| compound | space group | theory | remark | result | lab value |
|---|---|---|---|---|---|
| InGaS3 | No. 169 | HSE06 | - | calculated direct band gap 3.22 eV | band gap = 2.73 eV (imaging spectroscopic ellipsometry) |
| Ba2TmNbO6 | No. 225 | HSE06 | 4f levels left out | calculated direct band gap 4.50 eV | - |
| Sr2ScF7 | No. 14 | r²SCAN | - | calculated direct band gap 7.20 eV | - |
| Zn2InGaO5 | No. 194 | HSE06 | - | calculated direct band gap 3.06 eV; calculated fundamental gap including spin–orbit effects 3.05 eV | band gap = 3.23 eV (powder, optical gap) |